{"compound": "Si₃N₄", "system": "(0001)-cut slab, about 7 Å thick, with Sb for the outermost N", "method": "HSE06@PBE", "calculated direct gap Eg,dir [eV]": 2.430}
{"compound": "HfSiO₄", "space_group": "F-43m", "system": "(110) surface, 5.8 Å film", "method": "GGA-PBE", "surface energy [J m-2]": 0.5}
{"compound": "α-Li₂O", "system": "(111) surface, 13.2 Å film", "method": "GGA-PBEsol", "E_vac − E_VBM [eV]": 4.0}
{"compound": "Al₂Ru", "system": "(10-10)-cut slab, about 15 Å thick ({211} on the underlying cubic axes), with Si for the outermost Al", "method": "GGA-PBEsol", "mean nearest-neighbour (NN) spacing [Å]": 2.484, "thickness excluding van der Waals radii [Å]": 13.23, "distance from a substituted site to the nearest host atom in the film [Å]": 2.358}
{"compound": "Ga₄PAsSb₂", "space_group": "Cm", "system": "(010) surface, 4.1 Å film", "method": "PET-OMat-S (machine-learned potential)", "surface energy [J m-2]": 0.4}
{"compound": "lonsdaleite-type Sn", "system": "(0001) surface, 7.6 Å film, hydrogen-capped", "method": "rSCAN", "remark": "doubtful: it includes the strain energy of another functional's geometry", "surface formation energy with respect to the bulk and H₂ molecules [J m-2]": 0.365}
{"compound": "galena (PbS)", "space_group": "Fm-3m", "system": "(001) surface, 8.9 Å film", "method": "GGA-PBEsol", "E_vac − E_VBM [eV]": 4.4, "observed": "PbS (Fm-3m): ionisation energy 5 eV (photoemission threshold)"}
{"compound": "RuPd2NiGe2", "space_group": "P-4m2", "method": "GGA-PBE", "unit-cell parameter a [Å]": 3.697, "unit cell dimension c [Å]": 6.476, "mass per unit volume [g/cm³]": 9.714, "mean nearest-neighbour (NN) spacing [Å]": 2.454, "minimum atomic pair distance r_min [Å]": 2.447}
{"compound": "NbHfC₂", "space_group": "R-3m", "method": "r²SCAN", "calculated band-gap energy [eV]": 0.0}
{"compound": "CuPt-ordered GaP₀.₅As₀.₅", "space_group": "R3m", "system": "(11-20) surface, 4.0 Å film", "method": "HSE06@PBE", "E_vac − E_CBM [eV]": 3.4}
{"compound": "Ga2AlAs3", "space_group": "P3m1", "system": "(11-20) surface, 4.1 Å film", "method": "GGA-PBE", "mean nearest-neighbour (NN) spacing [Å]": 2.431, "film thickness (nucleus to nucleus) [Å]": 2.556, "minimum atomic pair distance r_min [Å]": 2.419}
{"compound": "BN", "space_group": "Fmm2", "method": "LDA", "cell volume per atom [Å3/atom]": 9, "observed": "BN (F-43m): volume 5.91 Å³/atom (diffraction)"}
{"compound": "In₄Tl₄I₃ClBr₄", "space_group": "I4mm", "method": "LDA", "remark": "doubtful", "CBM effective mass [m_e]": 0.27}
{"compound": "Ge3Si7", "space_group": "R3m", "system": "neutral Ge-on-Si antisite (site 2 of 7), 40-atom cell, Si-rich", "method": "GGA-PBE", "remark": "doubtful: it includes the strain energy of another functional's geometry", "defect formation energy [eV]": 0.0}
{"compound": "CaN₂", "space_group": "I4/mmm", "system": "(100) surface, 10.6 Å film", "method": "GGA-PBEsol", "electronic density of states near the Fermi level (within about 0.2 eV) [states/eV per atom]": 0.445}
{"compound": "Sn₃TiS₇Se", "space_group": "P3m1", "system": "Bi(Sn) center (site 3 of 3), 1 in 9", "method": "PBE+D3(BJ)", "unit-cell parameter a [Å]": 3.635, "unit cell dimension c [Å]": 23.28, "average distance from the dopant site to its 6 nearest neighbors [Å]": 2.711, "lattice volume change on a per-atom basis [%]": 0.762}
{"compound": "ordered Mg₀.₂₅Zn₀.₇₅O", "space_group": "P3m1", "system": "neutral V(Zn) center (site 4 of 6), 48-atom cell", "method": "GGA-PBEsol", "remark": "doubtful: the moment doesn't fit the electron count, so bands are partly filled on this k-mesh", "M_tot per cell [μ_B]": 1.493, "maximum local spin moment [μ_B]": 0.271}
{"compound": "ordered WGe₀.₇₅Si₁.₂₅", "space_group": "Amm2", "system": "neutral Si(W) center (next to 2 Ge and 8 Si), 24-atom cell, from the pure elements", "method": "LDA", "remark": "doubtful: it includes the strain energy of another functional's geometry", "defect formation energy [eV]": 4.2}
{"compound": "SiCO₄", "space_group": "C222₁", "system": "N(O) center (site 1 of 2), 12.5% N", "method": "r²SCAN", "M_tot per cell [μ_B]": 1, "maximum local spin moment [μ_B]": 0.449}
{"compound": "Ti₂ThO₆", "space_group": "C2/m", "system": "(010) surface, 3.8 Å film", "method": "GGA-PBEsol", "surface energy [J m-2]": 0.8}
{"compound": "rock-salt ZrC", "space_group": "Fm-3m", "system": "(001) surface, 4.7 Å film", "method": "rVV10", "remark": "doubtful", "work function φ [eV]": 3.2, "observed": "ZrC (Fm-3m): work function 3.8 eV"}
{"compound": "CdPbSTe", "space_group": "R3m", "method": "r²SCAN", "unit-cell parameter a [Å]": 4.253, "unit cell dimension c [Å]": 20.81}
{"compound": "AlGaIn₂As₄", "space_group": "Cm", "method": "GGA-PBEsol", "mass per unit volume [g/cm³]": 5.109, "mean nearest-neighbour (NN) spacing [Å]": 2.499, "unit-cell parameter a [Å]": 13.81, "lattice parameter b [Å]": 4.160, "unit cell dimension c [Å]": 7.196, "∠(a, c) of the conventional cell [°]": 100.1}
{"compound": "HgCdSSe", "space_group": "R3m", "system": "(11-20) surface, 4.2 Å film", "method": "revPBE+D3(BJ)", "E_vac − E_CBM [eV]": 4.0}
{"compound": "Sc₂O₃", "space_group": "Pbcn", "method": "MACE-MPA-0 (machine-learned potential)", "cell volume per atom [Å3/atom]": 12, "observed": "Sc2O3 (Ia-3): volume 11.89 Å³/atom (296 K, diffraction)"}
{"compound": "HfSi₅C₄Ge₂", "space_group": "Pmm2", "system": "N(C) center (site 1 of 4), 12.5% N", "method": "LAK", "remark": "doubtful: the cells may differ in a second way, such as a distortion that only some of them made, so their differences needn't come from the stated change", "electronic density of states near the Fermi level (within about 0.4 eV) [states/eV per atom]": 0.182}
{"compound": "ordered Sc₀.₅Ga₀.₅N", "space_group": "P3m1", "method": "GGA-PBEsol", "cell volume per atom [Å3/atom]": 13}
{"compound": "NbVO₄", "space_group": "I-4m2", "system": "(100) surface, 7.7 Å film", "method": "GGA-PBE", "work function φ [eV]": 4.4}
{"compound": "Sn2GeSiO8", "space_group": "C2", "method": "PBE0@PBE", "calculated band-gap energy [eV]": 5.1}
{"compound": "ordered In₀.₇₅Ga₀.₂₅P", "space_group": "Cm", "system": "(010) surface, 8.1 Å film", "method": "r²SCAN", "E_vac − E_VBM [eV]": 5.6}
{"compound": "V₃Al₃N₈", "space_group": "P-6", "system": "C(N) center (next to 3 V), 12.5% C", "method": "GGA-PBEsol", "unit-cell parameter a [Å]": 8.142, "unit cell dimension c [Å]": 3.071, "average distance from the dopant site to its 3 nearest neighbors [Å]": 1.944, "lattice volume change on a per-atom basis [%]": 1.521}
{"compound": "GeAsSe", "system": "sheet", "method": "r²SCAN", "E_vac − E_CBM [eV]": 3.7}